Q: What does r2SCAN give for La5Co2B6 in R-3m?
A: The g(EF) is 0.43 per eV per atom.

Q: What does r2SCAN give for HfTa2Sb in Cmcm?
A: The bulk modulus K is 163 GPa.

Q: What does r2SCAN give for BaPd in P63/mmc?
A: The computed band gap is 0.00 eV.

Task: estimate the r2SCAN result for CeTcPH in P4/nmm.
Answer: real dielectric function ε1(633 nm) 1.9 and absorptive part ε2 of the complex permittivity for 633 nm light 15

Q: What does r2SCAN give for Ti₃Si in No. 82 (remark: metallic, and in good metals electrons carry most of the heat)?
A: The K/μ is 1.99, the vl is 7.04 km s⁻¹, the S-wave velocity VS is 3.86 km s⁻¹, the average speed of sound is 4.31 km s⁻¹, the ΘD is 506 K and the minimum lattice thermal conductivity κ_min is 1.3 W/mK.

Q: What does r2SCAN give for Au₅Ca₂Si₃ in No. 36?
A: The density of states at the Fermi level with spin-orbit coupling is 0.34 per eV per atom.

Q: What does r²SCAN+rVV10 shifted to the HSE06 gap give for C₈H₈Br₂ in No. 14?
A: The n(0) is 1.82, the ion-clamped dielectric constant is 3.32, the refractive index n (λ = 589 nm) is 1.87, the Δn(λ → ∞) is 0.083, the birefringence Δn at 589 nm is 0.095 and the Abbe number is 24.

Q: What does r2SCAN give for FeLaGe₃ in No. 107?
A: The ρ × λ (worst axis) is 24.7 ×10⁻¹⁶ Ω m² and the spin polarization of the current is 50 %.

Q: What does r2SCAN give for Al11S16 in P-4m2?
A: The volume-normalised absorption cross-section of a small spherical particle in water over 400–700 nm is 0.84 μm²/μm³ and the volume-normalised absorption cross-section of a small spherical particle in water over 700–1350 nm is 4.3 μm²/μm³.

Task: estimate the r²SCAN shifted to the HSE06 gap+SOC result for AgBiS₂O₈ in No. 148.
Answer: refractive index at 589 nm (E ⊥ c) 1.90 and c-axis refractive index at 589 nm 1.92

Q: What does r²SCAN+rVV10 give for BeCdSn2As4 in I-42m?
A: The avg. Bader vol. (Be) is 2.7 Å^3, the avg. Bader vol. (Cd) is 22.5 Å^3, the avg. Bader vol. (Sn) is 24.5 Å^3 and the avg. Bader vol. (As) is 30.9 Å^3.

Task: estimate the r²SCAN+U result for NpCaKBr₆ in No. 163.
Answer: μ_Np 3.78 μ_B

Task: estimate the r2SCAN result for La4RuSn8 in Pmm2.
Answer: volume per atom 28.5 Å3/atom

Task: estimate the r²SCAN+rVV10 result for In₂Cs₃H₄ in No. 15.
Answer: volume per atom 30.2 Å3/atom

Q: What does r²SCAN+rVV10 give for C₁₃H₁₀Ag₃As₂NO₅ in No. 2?
A: The avg. Bader vol. (Ag) is 20.0 Å^3, the avg. Bader vol. (C) is 11.7 Å^3, the avg. Bader vol. (As) is 9.2 Å^3, the avg. Bader vol. (O) is 15.2 Å^3, the avg. Bader vol. (N) is 17.2 Å^3 and the avg. Bader vol. (H) is 6.2 Å^3.

Task: estimate the r2SCAN result for Mn₃CrAs₄ in No. 10.
Answer: elastic constant C44 35.8 GPa, elastic constant C55 60.8 GPa, elastic constant C66 61.4 GPa, elastic constant C15 0.5 GPa, elastic constant C25 3.0 GPa and elastic constant C35 -3.4 GPa

Q: What does r2SCAN give for Pt₅Pd₅V₂ in No. 12?
A: The log-log slope of magnetic moment versus volume is 3.81 and the bulk modulus is 215 GPa.

Q: What does HSE06 give for pyrochlore In₂Mn₂O₇?
A: The computed band gap is 2.65 eV.

Q: What does r2SCAN give for In₂Au₃Ba₂ in No. 12?
A: The N_5d(EF) of Ba in states/(eV·Ba atom) is 0.50, the N_5d(EF) of Au in states/(eV·Au atom) is 0.049, the N_5s(EF) of In in states/(eV·In atom) is 0.046 and the N_5p(EF) of In in states/(eV·In atom) is 0.60.

Q: What does r2SCAN give for In₇Mg₂Sr₃ in No. 166?
A: The unscreened plasma energy of the conduction electrons is 4.98 eV, the minimum unscreened ħω_p over polarizations is 4.03 eV, the lowest volume plasmon energy Ep is 10.95 eV, the localized surface plasmon resonance quality factor −ε1/ε2 at 633 nm is 0.57, the solar absorptance αs (opaque) is 29 % and the visible light transmittance of a 10 nm film is 22 %.

Q: What does r2SCAN give for TlHSO₄ in No. 11?
A: The electron effective mass in a direction tilted 10 degrees from the perpendicular to the ab plane is 0.55 m0, the electron effective mass along [010] is 0.64 m0 and the effective electron mass at 10° to the a direction is 0.73 m0.

Task: estimate the GW (G0W0@r²SCAN) result for RbAuCl4 in C2/c.
Answer: computed minimum direct band gap 4.38 eV, Z factor at the valence band edge 0.75, CBM quasiparticle weight Z 0.78, computed electronic band gap Eg with SOC included 4.24 eV and computed lowest direct bandgap including spin-orbit interaction 4.32 eV
When it is measured, the optical gap is 2.37 eV (layered ABX4 type, monoclinic, powder absorption spectroscopy).

Q: What does r²SCAN+U+rVV10 give for KNaMoBr6 in P-31c?
A: The electron band mass is 1.70 m0.

Q: What does r²SCAN+rVV10 give for VFrP₂S₇ in No. 5?
A: The volume per atom is 25.3 Å3/atom.

Q: What does HSE06 give for Ca3SiO in Imma?
A: The computed minimum direct band gap is 0.59 eV, the computed electronic band gap Eg with SOC included is 0.58 eV and the computed lowest direct bandgap including spin-orbit interaction is 0.58 eV.
In the lab, it shows a band gap of 0.87 eV (powder, diffuse reflectance).

Task: estimate the r2SCAN result for CdMgGe₂O₆ in No. 15.
Answer: conduction-band density-of-states effective mass 0.32 m0, effective density of states for electrons at T = 300 K 4.6e+18 cm⁻³, splitting between the lowest and second-lowest conduction bands 2.61 eV, hole mass 2.7 m0, mh* (DOS) 3.6 m0 and hole effective density of states (Nv) at 300 K 1.7e+20 cm⁻³

Task: estimate the r2SCAN result for Zn₆NbTi₂ in No. 191.
Answer: volume per atom 15.1 Å3/atom

Q: What does r2SCAN give for Sc4SnN3 in P63/mmc?
A: The CIELAB lightness L* is 67, the redness (a*) is 1, the b* is 3 and the C* is 3.

Task: estimate the r²SCAN+rVV10 result for Tl4TeSe4 in C2/m.
Answer: avg. Bader vol. (Tl) 30.0 Å^3, avg. Bader vol. (Te) 22.8 Å^3 and avg. Bader vol. (Se) 29.7 Å^3

Q: What does r2SCAN give for Au₂ZrSc₂ in No. 127?
A: The unscreened plasma energy of the conduction electrons is 2.36 eV, the minimum unscreened ħω_p over polarizations is 2.28 eV, the lowest volume plasmon energy Ep is 13.20 eV, the localized surface plasmon resonance quality factor −ε1/ε2 at 633 nm is 0.37, the solar absorptance αs (opaque) is 39 % and the visible light transmittance of a 10 nm film is 31 %.

Q: What does r²SCAN+rVV10 give for YBa₂Sb₂ in No. 72?
A: The shear modulus is 11.3 GPa, the elastic modulus is 30.4 GPa, the transverse contraction ratio is 0.35, the D_calc is 4.94 g/cm³, the bulk modulus is 33.1 GPa and the elastic anisotropy (universal index) is 1.7.

Task: estimate the r²SCAN+U result for Fr2PuO3 in Cmc21.
Answer: max. atomic-sphere spin moment ms 3.26 μ_B and relative energy of the lowest-lying non-altermagnetic spin structure (lowest altermagnet taken as zero) -0.4 meV per magnetic atom